mullite-type BiMn2O5: theory against experiment

Curie-Weiss temperature. Measurements give -236 K (Curie-Weiss fit 350 to 1200 K, magnetic susceptibility). Calculations give 48 K with r²SCAN+U.

Volume. In the lab it is 11.59 Å³/atom (diffraction). Calculations give 11.79 Å³/atom with DFT-PBE, 11.27 Å³/atom with DFT-PBEsol, 11.25 Å³/atom with HSEsol, 11.82 Å³/atom with r²SCAN+U, at 300 K with vibrations, 12.05 Å³/atom with BEEF-vdW, 11.52 Å³/atom with revTPSS, 11.59 Å³/atom with DFT-HSE06, 11.46 Å³/atom with MS2, 11.37 Å³/atom with vdW-DF-cx, 10.86 Å³/atom with DFT (LDA), 11.44 Å³/atom with r²SCAN0, 11.59 Å³/atom with PBE0, 11.55 Å³/atom with DFT-r2SCAN and 11.69 Å³/atom with r²SCAN+U.

Density. Experiment gives 7.33 g/cm³ (pycnometry), 7.121 g/cm³ (X-ray density) and 7.133 g/cm³ (pycnometry). Calculations give 7.08 g/cm³ with r²SCAN+U, 7.17 g/cm³ with DFT-r2SCAN and 7.14 g/cm³ with DFT-HSE06.

Bulk modulus. In the lab it is 138 GPa (synchrotron powder XRD in diamond anvil cell). Calculations give 154 GPa with r²SCAN+D4, 143 GPa with rev-vdW-DF2, Reuss's bound, as under hydrostatic pressure, 115 GPa with PBE+U, Reuss's bound, as under hydrostatic pressure, 141 GPa with r²SCANh, Reuss's bound, as under hydrostatic pressure, 141 GPa with PBE0, 177 GPa with DFT (LDA), 157 GPa with DFT-PBEsol, 155 GPa with HSE06+D3, 123 GPa with PBE+U, 146 GPa with PBE+D3, 140 GPa with DFT-HSE06, 171 GPa with LDA, Reuss's bound, as under hydrostatic pressure, 110 GPa with RPBE and 149 GPa with DFT-r2SCAN.

Band gap. In the lab it is 1.2 eV (approximate value). Calculations give 2.87 eV with HSE06+D3, 2.79 eV with DFT-HSE06, 3.24 eV with B3LYP, 0.71 eV with DFT-PBEsol, 0.79 eV with optB88-vdW, 1.22 eV with MS2, 2.62 eV with r²SCANh, 1.63 eV with DFT-r2SCAN, 3.65 eV with PBE0, 0.43 eV with DFT (LDA), 1.61 eV with r²SCAN+D3, 0.89 eV with DFT-PBE, 0.78 eV with vdW-DF-cx and 0.83 eV with PBE+D3.